First-principles data

At the MACE-MPA-0 (machine-learned potential) level, Ta3W3N4 (P4mm) (-0.5% uniaxial strain along [110]) shows a volume of 12 Å³ per atom.
According to DFT-PBEsol, InBSb$_{2}$ (P$\bar{4}$m2, no. 115) (uniaxial strain ε = +1.5% along [001]) has a volume of 26 Å³ per atom.
According to DFT-PBEsol, xenotime-type lutetium phosphate has a volume of 11 Å³ per atom. Experiment gives it a volume of 11.45 Å³/atom (diffraction).
According to DFT-PBEsol, SrZrC$_{4}$ (C2/m, no. 12) has a volume of 14 Å³ per atom.
At the DFT-PBEsol level, Nb (niobium) shows a volume of 17 Å³ per atom. Experimentally, it has a volume of 17.98 Å³/atom (diffraction).
According to SevenNet-0 (machine-learned potential), NaCl-type ytterbium monoselenide has a volume of 26 Å³ per atom. In the lab, YbSe (Fm-3m) shows a volume of 26.09 Å³/atom (diffraction).
According to revPBE, WNb$_{3}$ (P4/mmm, no. 123) ((100) biaxial strain, ε = -0.8%) has a volume of 18 Å³ per atom.
At the r2SCAN+D3(BJ) level, anatase titanium dioxide (I4$_{1}$/amd, no. 141) ((001) biaxial strain, ε = +1%) shows a volume of 11 Å³ per atom. Measurements on unstrained TiO2 (I41/amd) find a volume of 11.37 Å³/atom (298 K, diffraction).